Calculated properties

Within r2SCAN, ordered CdSe$_{0.75}$S$_{0.25}$ (P$\bar{4}$3m) is found to have a volume of 28.1 Å3/atom.
a Ga$_{3}$As$_{2}$Sb(11$\bar{2}$0) slab (P3m1) (6.2 Å film) was studied in PBE+D3(BJ), where its EA equals 4.68 eV.
Within PET-OMat-S (machine-learned potential), a β-GaInO$_{3}$(0 0 1) slab (11.8 Å film) is found to have a specific surface energy of 1.28 J/m2.
Bi$_{2}$O$_{2}$Se (bismuth oxyselenide) (I4/mmm) was studied in MACE-MPA-0+D3(BJ) (machine-learned potential), where its volume equals 18.5 Å3/atom. In the lab, it shows a volume of 18.49 Å³/atom (diffraction).
Within PBEsol, Cd$_{4}$S$_{2}$SeTe (Cm) is found to have a volume of 27.8 Å3/atom.
a MoTiN(1 1 0) slab (I4$_{1}$md) (4.4 Å film) was studied in r2SCAN+D3(BJ), where its near-Fermi-level density of states (DOS, window half-width ≈ 0.2 eV) equals 0.871 states/eV per atom.
Within PBEsol, Si$_{3}$Ge$_{2}$C$_{3}$ (Fmm2) is found to have a formation energy from the elements of 0.30 eV atom⁻¹.
PbSnI4 (P2/m) was studied in PBE+D3(BJ), where its CBM effective mass equals 0.31 m0.
Within HSE06, a neutral missing silicon atom (next to 4 Si) in ordered Ge$_{0.25}$Si$_{0.75}$ (P$\bar{4}$m2) (64-atom cell) (remark: doubtful) is found to have a total spin moment m$_{s}$ of the cell of 2 μB.
Within HSEsol, N substituting for O in MgO (Fm-3m) (1 in 16) is found to have a theoretical largest energy gap near the Fermi level of 5.016 eV, a theoretical energy separation between the highest filled and lowest empty states of 0.000 eV, a total spin moment m$_{s}$ of the cell of 1 μB and a maximum local spin moment of 0.506 μB. Experimentally, undoped MgO (cubic, Fm-3m) has a band gap of 7.5 eV.
Within LDA, ordered In$_{0.5}$Ga$_{0.5}$Se (Cm) is found to have a theoretical VBM–CBM gap of 0.25 eV.
Within PBEsol, a zinc blende cadmium sulphide(1 1 0) slab (12.4 Å film) is found to have a theoretical min. direct gap of 1.458 eV. As measured, bulk CdS (cubic, F-43m) has a band gap of 2.5 eV (298 K).
W$_{2}$S$_{5}$O (I4/mmm) was studied in PET-OMAD-S (machine-learned potential), where its shear modulus (VRH average) equals 41.79 GPa, its polycrystalline Young's modulus (Hill) equals 112.0 GPa, its highest phonon frequency at q = 0 for the cell used in the calculation equals 701.4 cm^-1 and its ν (Hill average) equals 0.340.
Within r2SCAN, a neutral Ta vacancy (3-fold site) in Ta8C5 (R-3m) (26-atom cell) is found to have a mean radial displacement of the defect's first coordination shell (positive outward) of 0.025 Å and a maximum host-atom displacement Δr$_{max}$ of 0.091 Å.
A thin film exposing the (10$\bar{1}$0) face of TaN (tantalum mononitride) (about 8 Å thick) was studied in PBEsol, where its cell parameter a equals 2.895 Å, its lattice parameter b equals 5.174 Å, its mean nearest-neighbour distance equals 2.076 Å and its thickness t measured between outermost atomic centres equals 5.601 Å.
a TiSi2-type titanium digermanide(0 1 0) slab (6.4 Å film) was studied in PBEsol, where its mean nearest-neighbour distance equals 2.591 Å, its vertical distance between the film's topmost and bottommost nuclei equals 5.423 Å and its closest atom–atom distance equals 2.532 Å.
A neutral C-on-Si antisite in C3Si (P-4m2) (under +1% of biaxial strain in the (001) plane, 32-atom cell) was studied in HSE06, where its theoretical largest energy gap near the Fermi level equals 2.603 eV and its theoretical energy separation between the highest filled and lowest empty states equals 2.603 eV.
Within PBE, Zr$_{2}$CN (R$\bar{3}$m) is found to have a near-Fermi-level density of states (DOS, window half-width ≈ 0.4 eV) of 0.254 states/eV per atom.
Within SevenNet-0 (machine-learned potential), a NiPtGe$_{2}$(1 0 0) slab (Pmn2$_{1}$) (7.3 Å film) is found to have a specific surface energy of 0.86 J/m2.
A (1 1 0)-oriented surface of InSb (indium(III) antimonide) (11.7 Å film) was studied in LDA (remark: doubtful: it includes the strain energy of another functional's geometry), where its specific surface energy equals 0.51 J/m2.
Within r2SCAN, substitutional lithium on the nickel site in NiPtV (Imm2) (11.1% Li) is found to have a near-Fermi-level density of states (DOS, window half-width ≈ 0.4 eV) of 0.775 states/eV per atom.
Within PBE, an ordered AlP$_{0.5}$Sb$_{0.5}$(11$\bar{2}$0) slab (R3m) (12.4 Å film) is found to have a mean nearest-neighbour distance of 2.448 Å, a vertical distance between the film's topmost and bottommost nuclei of 11.50 Å and a closest atom–atom distance of 2.341 Å.
Within PBEsol, a neutral silicon-on-platinum antisite defect in tetragonal diplatinum silicide (24-atom cell, Si-rich) is found to have a defect formation enthalpy ΔH$_{f}$ of 1.05 eV.
A neutral oxygen interstitial defect in PbSi$_{5}$C$_{6}$ (P3m1) (36-atom cell, from the pure elements) was studied in PBE, where its defect formation enthalpy ΔH$_{f}$ equals 0.16 eV.
An isolated sheet of Cd$_{2}$Mg$_{2}$I$_{5}$Cl$_{3}$ was studied in PW91 (remark: doubtful: it includes the strain energy of another functional's geometry), where its formation energy from the elements equals -1.19 eV atom⁻¹.
Within LDA, a NiCo(11$\bar{2}$0) slab (R$\bar{3}$m) (3.7 Å film) (remark: doubtful) is found to have a degree of spin polarisation around E$_{F}$ of -82.35 %.
Within PBEsol, PdNi$_{2}$Co$_{3}$Fe$_{3}$ (P31m) is found to have a net magnetic moment μ of 1.58 μB/atom.
Within HSEsol, B$_{2}$NP (R3m) is found to have a theoretical VBM–CBM gap of 1.07 eV.
ZrSiC$_{2}$ (Pmc2$_{1}$) was studied in PET-MAD-S 1.6 (machine-learned potential), where its compression modulus equals 163 GPa.
GaLu$_{3}$O$_{6}$ (R$\bar{3}$) was studied in SevenNet-l3i5 (machine-learned potential), where its compression modulus equals 161 GPa.
Within PBEsol, the (11-20) surface of LiBaBi (P-6m2) (7.3 Å film) is found to have a specific surface energy of 0.67 J/m2.
Within r2SCAN+D3(BJ), a chalcopyrite copper aluminum sulfide(1 1 0) slab (I$\bar{4}$2d) (7.5 Å film) (remark: doubtful: it includes the strain energy of another functional's geometry) is found to have a specific surface energy of 0.81 J/m2.